We ran r2SCAN+rVV10 on 2H delafossite copper indium oxide ((0001) in-plane biaxial strain of -3.6%) (remark: without LO-TO splitting) and found that its highest Γ-point phonon frequency is 743 cm-1. In experiments on unstrained CuInO2 (3-layer polytype, R-3m), the highest zone-centre phonon is 678 cm⁻¹ (powder, Raman).

We ran SevenNet-0 (machine-learned potential) on 2H-gallium antimonide (uniaxial [11-20] strain of -1.5%, laterally clamped) (remark: without LO-TO splitting) and found that its highest Γ-point phonon frequency is 187 cm-1. Experimentally, GaSb (F-43m) has a highest zone-centre phonon of 226 cm⁻¹ (by Raman scattering, on a bulk sample).

When ZrTiO4 (Cmmm) (+1.5% uniaxial strain along [001]) is calculated with PBE (remark: without LO-TO splitting), the highest Γ-point phonon frequency is 759 cm-1. In the lab, unstrained ZrTiO4 (zirconium titanate, Zr/Ti disordered, Pbcn) shows a highest zone-centre phonon of 790 cm⁻¹ (powder, Raman spectroscopy).

We ran rVV10 on FeBN2 (P-6m2) (remark: without LO-TO splitting) and found that its highest Γ-point phonon frequency is 1124 cm-1.

We ran PBEsol on GaIn2Sb2As (Imm2) (remark: without LO-TO splitting) and found that its highest Γ-point phonon frequency is 220 cm-1.

We ran PBE on Ge3Si3N8 (P-6) (remark: without LO-TO splitting) and found that its highest Γ-point phonon frequency is 959 cm-1.

When rock-salt sodium bromide (Fm-3m) ((001) plane strained biaxially by +2.4%, remaining dimensions unchanged) is calculated with PET-OMat-S+D3(BJ) (machine-learned potential) (remark: without LO-TO splitting), the highest Γ-point phonon frequency is 150 cm-1. Measurements on NaBr (Fm-3m) find a highest zone-centre phonon of 135 cm⁻¹ (film, far-infrared transmission).

We ran PBE on GaAlBAs3 (P3m1) (+1.6% biaxial strain in the (0001) plane, other dimensions held) (remark: without LO-TO splitting) and found that its highest Γ-point phonon frequency is 597 cm-1.

When Ni6Fe5Mn (P4/mmm) is calculated with MACE-MPA-0 (machine-learned potential) (remark: without LO-TO splitting), the highest Γ-point phonon frequency is 254 cm-1.

We ran PET-MAD-S 1.6 (machine-learned potential) on Ga2CS (P3m1) ((10-10) plane strained biaxially by +3.6%, remaining dimensions unchanged) (remark: without LO-TO splitting) and found that its highest Γ-point phonon frequency is 609 cm-1.

We ran PET-OMAD-S (machine-learned potential) on GaBP2 (P-4m2) (remark: without LO-TO splitting) and found that its highest Γ-point phonon frequency is 663 cm-1.

When SiGe (Pmm2) (+0.8% biaxial strain in the (001) plane) is calculated with PET-OMat-S (machine-learned potential) (remark: without LO-TO splitting), the highest Γ-point phonon frequency is 454 cm-1. When Si0.5Ge0.5 (diamond-type random alloy, Fd-3m) is measured, the highest zone-centre phonon is 490 cm⁻¹ (film, 300 K, Raman scattering).

When Sb3Se4Br (C2/m) is calculated with SevenNet-l3i5 (machine-learned potential) (remark: without LO-TO splitting), the highest Γ-point phonon frequency is 201 cm-1.

We ran PET-OMat-S (machine-learned potential) on Al2CTe (R3m) (under +3% shear between [1-100] and [0001]) (remark: without LO-TO splitting) and found that its highest Γ-point phonon frequency is 676 cm-1.

We ran SevenNet-0 (machine-learned potential) on titanium orthosilicate (TiSiO4) (Cmmm) (remark: without LO-TO splitting) and found that its highest Γ-point phonon frequency is 843 cm-1.

When YSi2NbO8 (I-4m2) is calculated with MACE-MPA-0 (machine-learned potential) (remark: without LO-TO splitting), the highest Γ-point phonon frequency is 994 cm-1.